FrAlTe2 (P6_3/mmc, no. 194); DFT-PBEsol; volume: 33.3 Å³/atom
Li2TlSbO4 (I-42m, no. 121); GAM; volume: 15.4 Å³/atom
TaPt (Cmcm, no. 63), +3% (010) biaxial strain; r²SCAN+SOC; volume: 17.2 Å³/atom
RuPt (P4/mmm); DFT (LDA); volume: 13.9 Å³/atom
r-BN (R3m, no. 160), under 3 GPa pressure; GFN1-xTB (tight binding); volume: 8.1 Å³/atom; vs experiment: BN (F-43m) at ambient pressure: volume 5.91 Å³/atom (diffraction)
BaAgBi (P63/mmc); WC; volume: 32.1 Å³/atom; vs experiment: volume 32.39 Å³/atom (diffraction)
InAl7N5AsP2 (Pm); hybrid DFT (HSE06); volume: 14.4 Å³/atom
ZnAl2O4 spinel, -0.75% axial strain in the [110] direction; hybrid DFT (HSE06); volume: 9.4 Å³/atom; vs experiment: unstrained ZnAl2O4 (Fd-3m): volume 9.46 Å³/atom (diffraction)
Fe2P-type Pd2Ge, +2% (0001) biaxial strain; SevenNet-l3i5 (machine-learned potential); volume: 15.5 Å³/atom
Y4AgGa (P4/mmm); DFT (r2SCAN); volume: 27.0 Å³/atom
Mg2PbHgTe4 (P3m1, no. 156); DFT (r2SCAN); volume: 37.3 Å³/atom
Ti2V2CN (Imm2, no. 44); DFT-PBEsol; volume: 11.7 Å³/atom
CsK2F3 (P-3m1, no. 164); WC; volume: 21.1 Å³/atom
GdTeCl (P4/nmm, no. 129); hybrid DFT (HSE06); volume: 25.9 Å³/atom
CsCl-type KH (Pm-3m), +1.2% biaxial strain in the (001) plane; PET-OMat-S+D3(BJ) (machine-learned potential); volume: 19.0 Å³/atom; vs experiment: unstrained KH (Fm-3m): volume 23.15 Å³/atom (diffraction)
SiC (Cmmm, no. 65), under 2 GPa pressure; rev-vdW-DF2; volume: 14.3 Å³/atom; vs experiment: SiC (R3m) at ambient pressure: volume 10.33 Å³/atom (diffraction)